Calculated properties

Na3LiS4 (space group P3m1), +2% biaxial strain in the (0001) plane, other dimensions held by DFT-LDA => strain-induced change in total energy 3.715 meV atom⁻¹, average in-plane stress (tensile positive) 1.739 GPa
PbBi2ZrO6 (space group No. 121) by rSCAN => calculated smallest direct gap 0.406 eV
spinel CdCr2S4 (space group No. 227), FM ordering by DFT (r2SCAN) => a-axis lattice constant 10.28 angstrom, volumetric mass density 4.210 g/cm³, average distance from each atom to its closest neighbor 2.435 angstrom; vs measured: CdCr2S4 (spinel, Fd-3m): a = 10.19 Å, density = 4.23 g/cm³ (experimental density)
AlAsO4 (space group No. 82) by MACE-MPA-0 (machine-learned potential) => cell volume per atom 17.6 Å^3/atom; vs measured: AlAsO4 (P3121): volume = 13.61 Å³/atom (173 K, diffraction)
In2GaAlP4 (space group No. 6) by PET-OMAD-S (machine-learned potential) => enthalpy of formation -0.33 eV/atom
LiHg6Cd (space group No. 123) by AM05 => near-Fermi-level density of states (DOS, window half-width ≈ 0.2 eV) 0.276 states/eV per atom
ordered Si0.1Ge0.9 (space group No. 44) by HSEsol (remark: doubtful: the step to a band edge, which was taken from another method's bands, may not hold here) => calculated smallest direct gap 0.966 eV
8H-ZnS (space group P63mc), -1% biaxial strain in the (0001) plane by Stillinger-Weber (force field) => strain-induced change in total energy 1.405 meV atom⁻¹, average in-plane stress (tensile positive) -1.221 GPa
Ag2Cu2TeO6 (space group C2/m), on the lattice of Na2Cu2TeO6 by DFT (PBEsol) => net spin moment 0.00 μB per atom
ordered Sn0.2Ge0.1Si0.7 (space group No. 160), +1.5% equibiaxial strain in (0001) by DFT (r2SCAN) => cell volume per atom 23.6 Å^3/atom
ordered CdS0.375Te0.625 (space group No. 156), uniaxial strain ε = +1% along [0001] by PET-OMat-S (machine-learned potential) => strain-induced change in total energy 0.536 meV atom⁻¹, longitudinal stress in uniaxial tension (+) or compression (−) 0.532 GPa
thiospinel NiCo2S4 by DFT (r2SCAN) => near-Fermi-level density of states (DOS, window half-width ≈ 0.4 eV) 0.494 states/eV per atom
NiCu (space group C2/m), -2.4% uniaxial strain along [010] by EAM (force field) => cell volume per atom 11.2 Å^3/atom
ZrMoS5 (space group I4mm) by PET-OMat-S (machine-learned potential) => cell volume per atom 35.5 Å^3/atom
NbSSe (space group P-3m1), on the lattice of MoSSe by DFT (PBE) => near-Fermi-level density of states (DOS, window half-width ≈ 0.2 eV) 0.835 states/eV per atom
BaTiO3 (space group No. 221), using the PbTiO3 cell parameters by MACE-MPA-0 (machine-learned potential) => modulus of rigidity (Hill average) 121.0 GPa, Young's modulus (Voigt–Reuss–Hill average) 304.0 GPa, c11 347.5 GPa, c12 137.8 GPa, c44 133.1 GPa, polycrystalline Poisson's ratio ν (Hill average) 0.256; vs measured: unstrained BaTiO3 (cubic, Pm-3m): Young's modulus = 120 GPa (ceramic, above Tc), C11 = 214 GPa, C12 = 140 GPa, C44 = 108 GPa (single crystal, paraelectric phase); unstrained BaTiO3 (tetragonal, P4mm): shear modulus = 67 GPa (polycrystal, 293 K), Poisson's ratio = 0.332 (polycrystal, 293 K)
CdCrO2 (space group No. 11) by DFT (PBEsol) (remark: doubtful) => a-axis lattice constant 4.270 angstrom, b-axis lattice constant 3.818 angstrom, lattice parameter c 6.927 angstrom, interaxial angle β in the conventional cell 93.71 deg
HfMoSi4 (space group No. 67) by optB88-vdW (remark: doubtful) => near-Fermi-level density of states (DOS, window half-width ≈ 0.4 eV) 0.316 states/eV per atom
C54 TiSi2, uniaxial strain ε = +0.75% along [010] by DFT (PBEsol) => first-shell Si bond distance (max.) 2.772 angstrom, average strain perpendicular to the loading direction -0.048 %
BeFeNi2 (space group P4/mmm), +2.25% biaxial strain in the (001) plane by PET-OMat-S (machine-learned potential) => cell volume per atom 10.2 Å^3/atom
zinc-blende ZnSe (space group F-43m) by DFT-LDA => cell volume per atom 22.2 Å^3/atom; vs measured: volume = 22.55 Å³/atom (diffraction)
TiO2 (space group No. 154), +1.5% equibiaxial strain in (0001) by PBEsol0 => calculated smallest direct gap 5.832 eV; vs measured: unstrained TiO2 (anatase, I41/amd): smallest direct gap = 3.98 eV (experiment quoted from earlier work)
LiNiP2O7 (space group No. 5), +1.6% equibiaxial strain in (100) by DFT (r2SCAN) => largest on-site spin moment 1.036 μ_B, strain-induced change in total energy 3.620 meV atom⁻¹, average in-plane stress (tensile positive) 3.507 GPa, near-Fermi-level density of states (DOS, window half-width ≈ 0.4 eV) 0.328 states/eV per atom, spin polarization P close to the Fermi level 15.57 %
SrIn2 (space group No. 194) by revTPSS => near-Fermi-level density of states (DOS, window half-width ≈ 0.2 eV) 0.173 states/eV per atom
BeCdSi2P4 (space group No. 82), at 4 gigapascals by PET-MAD-S 1.6 (machine-learned potential) => cell volume per atom 18.2 Å^3/atom
Si2CGe (space group No. 122) by DFT (PBEsol) => calculated smallest direct gap 0.396 eV
CoPt4Ni3Si8 (space group Pm), +1.6% uniaxial strain along [001] by DFT (PBE) => near-Fermi-level density of states (DOS, window half-width ≈ 0.4 eV) 0.287 states/eV per atom, strain-induced change in total energy 1.921 meV atom⁻¹, longitudinal stress in uniaxial tension (+) or compression (−) 2.840 GPa
RuCo2Cu (space group No. 12), uniaxial strain ε = +2.4% along [010] by DFT (PBEsol) (remark: not the ground state) => first-shell Ru bond distance (max.) 2.590 angstrom, average strain perpendicular to the loading direction -0.854 %
CaGa2 (space group No. 194) by PET-OMat-S (machine-learned potential) => lowest optical phonon frequency at Γ (imaginary shown as negative) 103.0 cm^-1
Ge2BiSb3Te8 (space group No. 8), uniaxial strain ε = +3% along [010] by DFT (r2SCAN) => strain-induced change in total energy 4.562 meV atom⁻¹, longitudinal stress in uniaxial tension (+) or compression (−) 1.451 GPa
CaGaAl2As (space group P3m1), -3% uniaxial strain along [0001] by revTPSS => near-Fermi-level density of states (DOS, window half-width ≈ 0.2 eV) 0.231 states/eV per atom
InBNSb (space group No. 156) by PET-MAD-S 1.6 (machine-learned potential) => cell volume per atom 17.4 Å^3/atom